tetragonal V7Ge (I4/mmm) | WC | density of electronic states g(E) within roughly 0.2 eV on either side of the Fermi level 1.375 states/eV per atom
cubic Ti4B3C (Pm-3m), on the lattice of Hf4B3C | r2SCAN meta-GGA | mean nearest-neighbour (NN) spacing 2.386 Å | mean Ti-site bond distance (CN = 6) 2.386 Å
orthorhombic PbSiO3 (Amm2) | PET-MAD-S 1.6+D3(BJ) (machine-learned potential) | volume 12.6 A^3/atom; vs measured: PbSiO3 (P2/c): volume = 14.93 Å³/atom (diffraction)
rhombohedral Sc2MoS (R-3m) | MACE-MPA-0 (machine-learned potential) (remark: without LO-TO splitting) | highest Γ-point phonon frequency 266 1/cm
tetragonal SrCuSeF (P4/nmm) | HLE17 | computed energy gap 2.30 eV; vs measured: SrCuSeF (P4/nmm): band gap = 2.8 eV (film, UV-vis-NIR optical transmission)
trigonal ordered Ta0.5Nb0.5P (P3m1) | PET-MAD-S 1.6 (machine-learned potential) | volume 19.4 A^3/atom
cubic Cs2NaIrO6 (Fm-3m) | MACE-MPA-0 (machine-learned potential) | minimum optical phonon frequency ω_min at the Γ point (imaginary modes negative) 76.32 1/cm
rhombohedral Cs2Rb2KCuAs2 (R-3m), on the lattice of Cs2Rb2KCuSb2 | HSE06 hybrid DFT | computed minimum direct band gap 0.756 eV | hole effective mass (harmonic mean over directions) 1.833 m0
trigonal Zr2SnSSe5 (P3m1) | rev-vdW-DF2 | heat of formation -1.08 eV atom⁻¹
CrRu5Si4 (P4/mmm) | mBEEF (remark: not the ground state; doubtful) | spin polarisation near the Fermi level 54.66 %
orthorhombic Cu3Ag (Pmmn) | HSE06 hybrid DFT | density of electronic states g(E) within roughly 0.2 eV on either side of the Fermi level 0.247 states/eV per atom
C2H6Cd (P21/c), at 2 GPa | r2SCAN+D3(BJ) (remark: doubtful) | electron band mass 0.70 m0
orthorhombic SrMg2Cu (Cmcm) | r2SCAN meta-GGA (remark: doubtful: the k-mesh, or the interpolation on it, may be too coarse) | density of electronic states g(E) within roughly 0.2 eV on either side of the Fermi level 0.517 states/eV per atom
B-Ta2O5, -4.5% uniaxial strain along [100] | HSE06 hybrid DFT | computed energy gap 4.94 eV; vs measured: unstrained Ta2O5 (phase not stated): band gap = 3.85 eV (crystalline)
B2 PdAl (Pm-3m), +1% uniaxial strain along [111] | HSE06 hybrid DFT | density of electronic states g(E) within roughly 0.2 eV on either side of the Fermi level 0.259 states/eV per atom | mean Fermi speed 12.71 10⁵ m/s | strain energy per atom 0.871 meV atom⁻¹ | σ_uniaxial (tensile > 0) 1.797 GPa
orthorhombic ordered In2SSe0.5Te1.5 (Imm2) | DFT (PBEsol) | heat of formation -0.24 eV atom⁻¹